Computed values

r2SCAN meta-GGA predicts that willemite-II N4Si3 in I-43d has a mean electronic relative permittivity of 4.379. Measurements on N4Si3 (P63/m) find an electronic permittivity of 4. optB88-vdW predicts that Se3TeW2 in P3m1 has a hole mass (harmonic mean over directions) of 0.992 m_e. MACE-MPA-0+D3(BJ) (machine-learned potential) gives BiHf2KO6 in Amm2 a shear modulus (Hill average) of 73.46 GPa, a Young's modulus (Hill average) of 187.5 GPa, a Poisson's ratio (Hill average) of 0.276, a longitudinal speed of sound in a polycrystal of 5.390 km/s, a transverse speed of sound in a polycrystal of 2.998 km/s and an elastic Debye temperature of 410.1 K. r2SCAN meta-GGA gives HfO4Si in C2 (remark: doubtful) a hole mass (harmonic mean over directions) of 2.144 m_e. DFT (PBEsol) gives NbNF in Pmn21 a density of states within about 0.2 eV of the Fermi level of 0.383 states/eV per atom. DFT (PBEsol) gives GeMgO3 in C2/m (-2% equibiaxial strain in (001)) a mean electron mass of 0.34 electron masses. SevenNet-0 (machine-learned potential) gives BiK2S6Ta in P4/mmm an elastic constant C44 of 10.05 GPa. DFT (PBE) predicts that Bi2FeO6Ti in Amm2 has a lattice constant a of 7.160 Å, a lattice constant b of 6.328 Å, a lattice constant c of 6.886 Å, a density of 6.575 g/cm³, a mean distance to the nearest neighbour of 1.938 Å and a shortest distance from Ti to its first shell of neighbours of 1.808 Å. PBE+D3(BJ) predicts that MoS6W2 in Cm has a volume of 17.3 Å³ per atom. DFT (PBE) gives a 2D form of AuHO2 (-0.75% uniaxial strain along the shortest lattice vector) (remark: doubtful) a lattice constant a of 3.058 Å. PW91 predicts that TaPI in P-6m2 has a density of states within about 0.4 eV of the Fermi level of 0.561 states/eV per atom. DFT (PBEsol) gives O2Ti in Pnma (strained +1.5% in shear between [100] and [010]) a static permittivity of 13.1. Measurements on unstrained O2Ti (phase not stated) find a static permittivity of 100 (typical value). r2SCAN meta-GGA gives CaO2Sr in R-3m (-2.4% uniaxial deformation along [0001]) a volume of 15.3 Å³ per atom. HSE06@PBE predicts that BaO6SrZr2 in P4/mmm has a computed smallest direct gap of 5.434 eV. PBE+D3(BJ) predicts that monoclinic InSe has a computed band gap of 0.53 eV. Experimentally, InSe (hexagonal) has a band gap of 1.32 eV (30 K). DFT (PBEsol) predicts that AgCl2Li in R-3m has a mean electron mass of 0.37 electron masses. PBEsol+D3 predicts that GaAl2N2P in P21 (+2% uniaxial strain along [100]) has a hole mass (harmonic mean over directions) of 0.462 m_e. PET-OMat-S (machine-learned potential) gives AlGaSb2 in R3m a lowest optical phonon at the zone centre (negative if imaginary) of 47.78 cm⁻¹. r2SCAN+rVV10 predicts that cubic Laves phase EuPd2 has a volume of 19.2 Å³ per atom. DFT (PBE) predicts that InSbTe3 in Immm (at 4 GPa) has a longest distance from Te to its first shell of neighbours of 3.227 Å and a change in volume of -7.414 %. DFT (PBEsol) gives HfNi2Si4Zr in Pm a volume of 13.9 Å³ per atom. LAK predicts that WRuIrCo in Pmmm has a computed band gap of 0.00 eV. DFT (PBE) gives a 2D form of BiSb3Se4Te2 (in-plane strain: +1.6%, biaxial) an ionization potential of 5.67 eV. PBE0 gives c-Si a computed smallest direct gap of 3.959 eV. Measurements on it find a smallest direct gap of 3.38 eV (298 K, approximate, transition at zone centre, electromodulation reflectance).